With r2SCAN meta-GGA, we obtain for AlC2Mo2Ti MAX phase an ab-plane electron-phonon resistivity at 300 K of 44.51 uOhm cm, a ρ_c (phonon-limited, 300 K) of 102.1 uOhm cm, an EPC constant λ of 0.580 and an electron mean free path at 300 K of 3.170 nm. Calculations on Nb5W2 (R-3m) with r2SCAN meta-GGA yield an ab-plane electron-phonon resistivity at 300 K of 14.73 uOhm cm, a ρ_c (phonon-limited, 300 K) of 15.57 uOhm cm, an EPC constant λ of 0.675 and an electron mean free path at 300 K of 5.077 nm. Calculations on trigonal C3Nb2Ta4 (#156) with r2SCAN meta-GGA yield an ab-plane electron-phonon resistivity at 300 K of 18.43 uOhm cm, a ρ_c (phonon-limited, 300 K) of 15.71 uOhm cm, an EPC constant λ of 0.203 and an electron mean free path at 300 K of 15.61 nm. With r2SCAN meta-GGA, we obtain for rhombohedral Nb5Ta2 (#166) an ab-plane electron-phonon resistivity at 300 K of 23.09 uOhm cm, a ρ_c (phonon-limited, 300 K) of 24.36 uOhm cm, an EPC constant λ of 1.331 and an electron mean free path at 300 K of 2.361 nm. Calculations on rhombohedral N3W2Zr (#155) with r2SCAN meta-GGA yield an ab-plane electron-phonon resistivity at 300 K of 42.26 uOhm cm, a ρ_c (phonon-limited, 300 K) of 67.22 uOhm cm, an EPC constant λ of 0.791 and an electron mean free path at 300 K of 3.035 nm. Experiment gives NiSi2 (Fm-3m) a resistivity of 50 μΩ cm and a resistivity of 50 μΩ cm (295 K). With DFT (PBEsol), we obtain for tetragonal NiSi2 (#140) an ab-plane electron-phonon resistivity at 300 K of 12.28 uOhm cm, a ρ_c (phonon-limited, 300 K) of 18.19 uOhm cm, an EPC constant λ of 0.315 and an electron mean free path at 300 K of 10.32 nm. With r2SCAN meta-GGA, we obtain for TiTa2N (P4/nmm) an ab-plane electron-phonon resistivity at 300 K of 21.46 uOhm cm, a ρ_c (phonon-limited, 300 K) of 70.37 uOhm cm, an EPC constant λ of 0.495 and an electron mean free path at 300 K of 4.749 nm. Calculations on ZrNiAl-type RuScSi with DFT (PBEsol) yield an ab-plane electron-phonon resistivity at 300 K of 273.1 uOhm cm, a ρ_c (phonon-limited, 300 K) of 39.99 uOhm cm, an EPC constant λ of 0.367 and an electron mean free path at 300 K of 3.378 nm. Calculations on hexagonal C2GaGeNb4 (#187) with r2SCAN meta-GGA yield an ab-plane electron-phonon resistivity at 300 K of 20.14 uOhm cm, a ρ_c (phonon-limited, 300 K) of 57.91 uOhm cm, an EPC constant λ of 0.407 and an electron mean free path at 300 K of 6.719 nm. Calculations on Zr2NbPd (P4/mmm) with r2SCAN meta-GGA yield an ab-plane electron-phonon resistivity at 300 K of 24.48 uOhm cm, a ρ_c (phonon-limited, 300 K) of 38.30 uOhm cm, an EPC constant λ of 0.624 and an electron mean free path at 300 K of 4.064 nm. Calculations on hexagonal CoPW (#189) with DFT (PBEsol) yield an ab-plane electron-phonon resistivity at 300 K of 54.84 uOhm cm, a ρ_c (phonon-limited, 300 K) of 68.38 uOhm cm, an EPC constant λ of 0.375 and an electron mean free path at 300 K of 2.964 nm. Calculations on hexagonal CScTeY (#187) (fixed YScCSe cell) with DFT (PBEsol) yield an ab-plane electron-phonon resistivity at 300 K of 22.46 uOhm cm, an EPC constant λ of 0.212 and an electron mean free path at 300 K of 11.26 nm.